Calculated properties

Within LDA, AgAlTe2 in Amm2 (at 0.5 GPa) is found to have a V/N of 25.7 Å3/atom. When AgAlTe2 (I-42d) at ambient pressure is measured, the volume is 29.31 Å³/atom (diffraction).
Within HSE06@PBE, SiH in P-3m1, trigonal is found to have a computed lowest direct bandgap of 2.872 eV.
Within PBEsol, LiGaGe in P63mc, hexagonal (ε_biax = +1% in the (0001) plane) (remark: doubtful) is found to have an average DOS within approximately ±0.2 eV of the Fermi level of 0.095 states/eV per atom.
Within r²SCAN, InGaPAs in P3m1, trigonal is found to have a computed lowest direct bandgap of 0.778 eV.
2H-MoTe2 in P63/mmc, hexagonal (external pressure of 1.5 GPa) was studied in rev-vdW-DF2 (remark: without LO-TO splitting), where its highest optical phonon frequency at Γ equals 288 cm⁻¹. In the lab, MoTe2 (P63/mmc) at ambient pressure shows a highest zone-centre phonon of 290 cm⁻¹ (micro-Raman).
Within LDA, SnSi3C4 in P-43m (-3.6% uniaxial strain along [111]) is found to have a cell length a of 4.455 Å, a density ρ of 4.720 g/cm³, a nearest-neighbor distance averaged over all atoms of 1.889 Å, a distance from silicon to the closest atom in its first coordination shell of 1.859 Å, a maximum distance from Si to its first-shell neighbors of 1.899 Å and an average transverse strain of 0.545 %.
TiCd in P4/nmm, tetragonal was studied in WC, where its average DOS within approximately ±0.2 eV of the Fermi level equals 0.596 states/eV per atom and its Fermi-surface average of vF equals 3.670 10⁵ m/s.
Within HSE06@PBE, KYS2 in R-3m, rhombohedral is found to have a computed energy gap of 3.41 eV. Experiment gives KYS2 (R-3m) a band gap of 4.01 eV (doped, band edge in photoluminescence excitation).
TiSn3S2Se6 in P3m1, trigonal (external pressure of 1.5 GPa) was studied in LDA, where its V/N equals 22.4 Å3/atom.
Within PBE0@PBE, a sheet of In6Se5S (+2% equibiaxial in-plane strain) is found to have a computed lowest direct bandgap of 2.597 eV.
Within PW91, a sheet of HfSe2 is found to have a conduction-band effective mass of 0.33 m_0.
Within PBEsol, Pb3Ge5 in Pm, monoclinic (at the lattice parameters of Sn3Ge5) is found to have an average DOS within approximately ±0.2 eV of the Fermi level of 0.439 states/eV per atom.
ZrSiC2 in P63mc, hexagonal was studied in MACE-MPA-0 (machine-learned potential), where its bulk modulus K equals 147 GPa.
A sheet of TiSnS2Se2 was studied in WC, where its computed energy gap equals 0.00 eV.
Within PBE, VNi3Si8 in Cmmm, orthorhombic is found to have a density ρ of 4.490 g/cm³, a nearest-neighbor distance averaged over all atoms of 2.361 Å, a cell length a of 7.939 Å, a cell length b of 11.27 Å, a c-axis lattice parameter of 3.735 Å and an average V-site bond length (8 nearest neighbors) of 2.438 Å.
NaBaZrBiO6 in F-43m, cubic (at the lattice parameters of NaBaZrNbO6) was studied in optB88-vdW, where its computed lowest direct bandgap equals 1.390 eV.
Within PBE, CaCd2Sb2 in P-3m1, trigonal is found to have a V/N of 29.6 Å3/atom. As measured, it has a volume of 28.44 Å³/atom (diffraction).
W2Mo5 in C2/m, monoclinic was studied in r²SCAN, where its average DOS within approximately ±0.2 eV of the Fermi level equals 0.518 states/eV per atom.
Within PBE0, SiSn in Imm2 is found to have a computed lowest direct bandgap of 0.834 eV.
Within LDA, CoNi3B2 in Fmm2 (+0.75% biaxial strain in the (001) plane) is found to have an average DOS within approximately ±0.2 eV of the Fermi level of 0.760 states/eV per atom, a DOS spin polarization near EF of -14.40 % and a highest spin moment of any atom of 0.528 Bohr magnetons.
Within PBEsol, LaPb2 in P6/mmm is found to have an average DOS within approximately ±0.2 eV of the Fermi level of 0.727 states/eV per atom.
Within SCAN, HfZrSiO6 in P3m1, trigonal (remark: doubtful: it includes the strain energy of another functional's geometry) is found to have a heat of formation of -3.10 eV per atom.
Mn3CuAs2 in P4mm, tetragonal (+2.4% strain applied along the [110] axis) was studied in PBEsol, where its average DOS within approximately ±0.2 eV of the Fermi level equals 0.631 states/eV per atom, its DOS spin polarization near EF equals -51.89 %, its highest spin moment of any atom equals 3.113 Bohr magnetons, its strain energy Es equals 3.849 meV atom⁻¹ and its longitudinal stress in uniaxial tension (+) or compression (−) equals 3.920 GPa.
Within PBE, Hf2ZrCN2 in C2, monoclinic is found to have an average DOS within approximately ±0.4 eV of the Fermi level of 0.267 states/eV per atom.
H2Hg2SiO5 in Imm2, orthorhombic was studied in r²SCAN, where its heat of formation equals -1.28 eV per atom.
Within PBEsol+D3(BJ), AgZn2GaS4 in Pmn21, orthorhombic (remark: doubtful: it includes the strain energy of another functional's geometry) is found to have a heat of formation of -0.70 eV per atom.
Na2CoGaO4 in C2/m, monoclinic (+0.8% strain applied along the [010] axis) was studied in PET-OMat-S+D3(BJ) (machine-learned potential), where its strain energy Es equals 0.475 meV atom⁻¹ and its longitudinal stress in uniaxial tension (+) or compression (−) equals 1.907 GPa.
L12 Ni3Ge (external pressure of 6 GPa) was studied in PBE, where its Fermi-surface average of vF equals 1.656 10⁵ m/s.
A sheet of BiSbSe3 was studied in PBE+D3, where its conduction band minimum below the vacuum level equals 5.00 eV.
Within PBEsol, CdZnSnO4 in Imma (+0.8% biaxial strain in the (010) plane) is found to have a maximum distance from O to its first-shell neighbors of 2.340 Å and a lattice strain Δd/d0 of the (010) planes of -0.633 %.
Within PBEsol, beta-Sn3N4 is found to have a density ρ of 5.899 g/cm³, a nearest-neighbor distance averaged over all atoms of 2.030 Å, a cell length a of 8.832 Å, a c-axis lattice parameter of 3.435 Å and an average Sn-site bond length (4 nearest neighbors) of 2.040 Å. In the lab, Sn3N4 (γ, spinel, Fd-3m) shows a density of 7.42 g/cm³.
Within rigid-ion Morse (force field), Ba2CaTi3O9 in P4/mmm (+0.5% biaxial strain in the (001) plane) is found to have a V/N of 12.4 Å3/atom.